K3SbNb2O9 (P4/mmm) by SevenNet-0 (machine-learned potential) => average volume per atom 13.3 Å³ per atom
gamma-Si3N4 (Fd-3m) by LDA => CBM effective mass 0.38 m₀ [lab value: Si3N4 (amorphous): electron mass = 0.5 m_e (film, approximate value)]
ZrSnS2Se2 (P2/m) by optB88-vdW => density of states within about 0.2 eV of the Fermi energy 0.204 states/eV per atom
OsRu3As8 (C2/m) by PET-OMat-S (machine-learned potential) => minimum optical phonon frequency ω_min at the Γ point (imaginary modes negative) 91.23 1/cm
Cu2SnS3 (Cc), -2.4% biaxial strain in the (001) plane by PBE => average volume per atom 20.0 Å³ per atom [lab value: unstrained Cu2SnS3 (Cc): volume = 20.11 Å³/atom (diffraction)]
CsKAgGaCl6 (P4_2/mmc) by PBEsol => heat of formation -1.39 eV/atom
Ti2TaW3 (P3m1), +1.6% biaxial strain in the (0001) plane by r2SCAN => average volume per atom 16.7 Å³ per atom
Cu3In2AlO6 (P-3m1), +1% biaxial strain in the (10-10) plane by PBEsol => average volume per atom 12.5 Å³ per atom
α-NaS by HSE06 => computed bandgap energy 1.99 eV
HfSiO4 (I-4m2) by GW (G0W0@PBE) => computed minimum vertical band gap 6.203 eV
TaAs2 (I4/mmm), on the lattice of WAs2 by vdW-DF-C09 => density of states within about 0.2 eV of the Fermi energy 0.720 states/eV per atom
sphalerite ZnTe, -1.5% biaxial strain in the (001) plane by PBE => strain energy Es 3.261 meV/atom, ⟨σ∥⟩ (tension positive) -0.954 GPa
Zn2In2O5 (P6_3/mmc), +2% biaxial strain in the (0001) plane by MACE-MPA-0 (machine-learned potential) => strain energy Es 8.786 meV/atom, ⟨σ∥⟩ (tension positive) 4.983 GPa
BaSrTi2O6 (P4mm), -1.5% biaxial strain in the (001) plane by rSCAN => strain energy Es 5.997 meV/atom, ⟨σ∥⟩ (tension positive) -4.970 GPa
Ti3C2Si (P6_3/mmc), +0.8% biaxial strain in the (0001) plane by PBEsol => ε⊥ (normal to the (0001) plane) -0.459 %
ScAlGaN3 (P3m1) by PBEsol => static εr 38.2
Ag2PbSnS4 (C2/m), on the lattice of Ag2PbGeS4 by r2SCAN => density of states within about 0.2 eV of the Fermi energy 0.199 states/eV per atom
GeHfCSn (R3m), at 3 GPa by PBEsol => density of states within about 0.2 eV of the Fermi energy 0.400 states/eV per atom, average Fermi velocity 7.247 10⁵ m/s
CuSbPCl (P3m1), -1.5% biaxial strain in the (0001) plane by PET-MAD-S 1.6+D3(BJ) (machine-learned potential) => strain energy Es 2.682 meV/atom, ⟨σ∥⟩ (tension positive) -1.412 GPa
GeSb2S4 (I-4m2) by LAK => average volume per atom 24.3 Å³ per atom
cubic perovskite PbSnO3 by PBEsol (remark: doubtful) => computed bandgap energy 1.49 eV [lab value: PbSnO3 (Fd-3m): band gap = 2.8 eV (powder, UV-vis diffuse reflectance)]
SnSrHf2O6 (Amm2) by PBE => computed minimum vertical band gap 3.454 eV
NbO2 (I41/amd) by PBEsol => crystallographic density Dx 5.948 g/cm3, nearest-neighbor distance averaged over all atoms 2.001 angstrom, lattice parameter a 4.002 angstrom, c lattice constant 8.708 angstrom, minimum nearest-neighbour distance for Nb 2.001 angstrom [lab value: NbO2 (I41/a): density = 5.9 g/cm³ (X-ray)]
B2 InTe by PBE => ΔE relative to the B1 phase 216.6 meV/atom